Formula & Space group & Case & Theory & Calculated energy gap [eV] & experiment \\
\hline
rhombohedral BaINaO$_6$Sr & R3 & - & hybrid DFT (HSE06) & 4.07 & - \\
AuAsO4 & C2/c & - & hybrid DFT (HSE06) & 3.65 & - \\
tetragonal As$_2$Ni$_2$Sr & I4/mmm & +1.5% equibiaxial strain in (100) & DFT (PBEsol) & 0.00 & unstrained As2Ni2Sr (I4/mmm): band gap 0 eV (a metal, no gap) \\
orthorhombic CN$_2$V$_3$ & Ima2 & same cell size and shape as Ta$_3$CN$_2$ & DFT (PBEsol) & 0.00 & - \\
tetragonal Ba$_2$BrInO$_3$ & P4/nmm & - & SOGGA11-X & 5.27 & - \\
monoclinic Ag$_2$Al$_2$OS$_3$ & Pc & - & DFT-LDA & 1.15 & - \\
monoclinic BiF$_8$MgSb & Cm & - & HSE06+D3(BJ) & 5.83 & - \\
trigonal Hg$_3$Se$_2$Te & P3m1 & same cell size and shape as Cd$_3$Se$_2$Te & hybrid DFT (HSE06) & 0.00 & - \\
rhombohedral InRhTe$_2$ & R-3m & same cell size and shape as AuRhTe$_2$ & HSE12s & 0.00 & - \\
cubic inverse perovskite Ca$_3$GeO & - & P = 2 GPa & hybrid DFT (HSE06) & 0.49 & Ca3GeO (Imma): optical gap 0.8 eV (from a Tauc plot for a direct gap, at room temperature, by diffuse reflectance, on a pressed powder) \\
monoclinic ordered CaCu$_2$Te$_{1.5}$Se$_{0.5}$ & Cm & P = 1.5 GPa & rev-vdW-DF2 & 0.41 & - \\
alpha-SSn & - & -2.25% equibiaxial strain in (001) & WC & 0.83 & unstrained SSn (orthorhombic, Pnma): band gap 1.08 eV \\